r2SCAN run on tetragonal monostrontium ruthenate in No. 140, uniaxial strain ε = -2% along [001] finished: volume = 12 Å³ per atom; vs measured: unstrained SrRuO3 (Pnma): volume 12.08 Å³/atom (diffraction)